Computed values

HISS predicts that the Mn-Co-Ni-Mg compound MnCoNiMg (F-43m) has a calculated bandgap of 0.00 eV.
HSE06 predicts that Sc2ZrAuCu2Al3 (Amm2) has a calculated bandgap of 0.00 eV.
PBE0-1/3 predicts that AlB2N3 (I-4m2) has a calculated bandgap of 6.05 eV.
PBEsol predicts that the W-Ga compound W2Ga (I4/mcm) has a calculated bandgap of 0.00 eV.
HSE06 gives LuNi2Si2 (I4/mmm) (+2% uniaxial strain along [100], other dimensions held) a calculated bandgap of 0.00 eV.
HSE06 predicts that K2PtS2 (Immm) has a calculated bandgap of 2.38 eV.
N12 gives ordered GaP0.6Sb0.4 (R3m) (+1.6% uniaxial strain along [11-20]) a calculated bandgap of 0.00 eV.
DD-r2SCANH predicts that PbBiO2F (P21/m) (-1.5% uniaxial strain along [001]) has a calculated bandgap of 4.00 eV.
HISS predicts that MgZrIrMn (F-43m) has a calculated bandgap of 0.00 eV.
HSE06 gives Sr2CaSe3 (strontium calcium selenide) (P-3m1) a calculated bandgap of 3.06 eV.
AK13 gives Ca4PTe2Cl (I4/mmm) a calculated bandgap of 2.78 eV.
HSE06+D3 gives SnI3 (tin iodide) (C2/m) a calculated bandgap of 2.56 eV.
HSE06 gives Ba3Mg2CdO6 (C2) a calculated bandgap of 3.99 eV.
BEEF-vdW predicts that NiPtAg2O4 (nickel platinum silver oxide) (P2/m) has a calculated bandgap of 0.24 eV.
HISS gives the Cd-Ag-Bi compound CdAgBi (P63mc) a calculated bandgap of 0.00 eV.
HSE06 gives MgP2 (magnesium phosphide) (I4122) a calculated bandgap of 2.03 eV.
r2SCAN+D3(BJ) gives ordered Ba0.5Ca0.5O2 (C2/m) a calculated bandgap of 3.03 eV.
HSE06 gives fluorite-type magnesium fluoride a calculated bandgap of 8.74 eV. As measured, MgF2 (P42/mnm) has an optical gap of 11.8 eV (single crystal).
r2SCAN0 gives ordered Mg0.5Zn0.5O (P3m1) (+2% biaxial strain in the (0001) plane) a calculated bandgap of 4.36 eV. As measured, Mg0.5Zn0.5O (alloy) has a band gap of 4.5 eV (film).
PBEsol predicts that MgCd3SeSTe2 (Pm) has a calculated bandgap of 0.70 eV.
HSE12s predicts that the Sc-Au-Ga compound ScAu2Ga4 (R-3m) has a calculated bandgap of 0.00 eV.
SCAN0 gives Rb2LuAgCl6 (rubidium lutetium silver chloride) (Fm-3m) a calculated bandgap of 6.16 eV.
HSE06 gives LaFe2Ge2 (lanthanum iron germanide) (I4/mmm) (+1.6% uniaxial strain along [100], other dimensions held) a calculated bandgap of 0.00 eV. In the lab, unstrained LaFe2Ge2 (I4/mmm) shows a band gap of 0 eV (a metal, no gap).
HSE06 predicts that the Mg-Nd compound Mg3Nd (Fm-3m) has a calculated bandgap of 0.00 eV.